1. Ge3Si5 (space group Pm, #6), ε_[100] = -1.6%, uniaxial: HSEsol calculated E_gap 0.59 eV
2. InGaPSb (space group Cm, #8): DFT-PBE formation energy per atom -0.18 eV per atom
3. Ge3Si (space group P3m1): PET-MAD-S 1.6 (machine-learned potential) (remark: without LO-TO splitting) highest Γ-point phonon frequency 392 cm⁻¹
4. CoPd3SiGe3 (space group Pm): DFT-PBEsol crystallographic density Dx 8.828 g/cm^3, mean nearest-neighbour (NN) spacing 2.404 Å, length of lattice vector a 5.602 Å, unit-cell edge length b 3.411 Å, c 6.144 Å, β (conventional cell) 90.30 deg
5. ZrMoSe4 (space group P2/m): rVV10 cell volume per atom 23.2 Å³ per atom
6. InAlP2 (space group P3m1), -1% biaxial strain in the (11-20) plane: PBE0@PBE calculated lowest direct bandgap 3.014 eV [measured: In0.5Al0.5P (zincblende random alloy, F-43m): smallest direct gap 2.6 eV (film, low-temperature optical absorption)]
7. RuNiAl2 (space group P4/mmm, #123): DFT-PBEsol cell volume per atom 12.5 Å³ per atom
8. ScFeF5 (space group Cmcm, #63): PBE+U length of lattice vector a 3.933 Å, unit-cell edge length b 10.43 Å, c 10.14 Å
9. trigonal Te (space group P3_121, #152), ε_[1-100] = +2.4%, uniaxial: DFT (r2SCAN) lowest zone-centre optic mode frequency (negative when imaginary) 81.04 cm⁻¹
10. NbAl2 (space group P6/mmm): PET-MAD-S 1.6 (machine-learned potential) elastic tensor component C44 82.57 GPa, VRH Poisson's ratio 0.280, polycrystalline longitudinal sound velocity 6.902 km/s, transverse elastic wave velocity in the polycrystal 3.818 km/s, θD from elastic constants 501.9 K
11. Tl3AsSe3 (space group R3m, #160), (10-10) plane strained biaxially by +2%: WC conduction-band effective mass 0.36 m_0
12. rhombohedral Sb2Se3: optB88-vdW formation energy per atom -0.28 eV per atom [measured: Sb2Se3 (phase not stated): formation enthalpy -133 kJ/mol (298.15 K, derived from enthalpy of mixing at 935 K, liquid mixing calorimetry)]
13. MnNBr (space group Cmmm, #65), under 6 GPa pressure: DFT (r2SCAN) magnetization M 1.00 μB/atom
14. Li2CuClBr2 (space group P3m1): HSE03 calculated lowest direct bandgap 3.821 eV
15. open-framework Si (Si24): PET-OMat-S (machine-learned potential) (remark: without LO-TO splitting) highest Γ-point phonon frequency 510 cm⁻¹ [measured: Si (Fd-3m): highest zone-centre phonon 520 cm⁻¹ (Raman scattering)]
16. Sr (space group C2/m, #12): rev-vdW-DF2 (remark: doubtful: differences from other cells or methods may come from unequal k-meshes, smearings or other settings) compression modulus 12 GPa [measured: Sr (Fm-3m): bulk modulus 11.6 GPa (300 K)]
17. TaNbO5 (space group Pmm2), +1.2% shear strain between [100] and [010]: HSE06@PBE calculated lowest direct bandgap 4.550 eV
18. spinel MgGa2O4 (space group Fd-3m, #227): WC (remark: doubtful: it includes the strain energy of another functional's geometry) formation energy per atom -2.24 eV per atom
19. In5PAs4 (space group I-4, #82), (001) plane strained biaxially by +2%: DFT-PBEsol perpendicular strain ε⊥ along the (001) normal -2.314 %
20. Sn2GeSi (space group C222, #21): PET-MAD-S 1.6 (machine-learned potential) compression modulus 64 GPa
21. Ga2AsSb (space group R3m, #160), ε_[0001] = +1.5%, uniaxial: DFT (r2SCAN) calculated E_gap 0.00 eV [measured: unstrained GaAs0.5Sb0.5 (alloy, F-43m): band gap 0.81 eV]
22. FePtPdNi (space group Pmmm, #47), (010) plane strained biaxially by -4.5%: SevenNet-l3i5 (machine-learned potential) cell volume per atom 13.3 Å³ per atom
23. WP2 (space group C2/m, #12), +1.5% [010]/[001] shear strain: DFT (r2SCAN) average DOS within approximately ±0.2 eV of the Fermi level 0.267 states/eV per atom, E(ε) − E(0) 0.855 meV atom⁻¹, shearing stress 1.242 GPa
24. protoenstatite (MgSiO3), (010) plane strained biaxially by -4.5%: DFT (LDA) conduction-band effective mass 0.45 m_0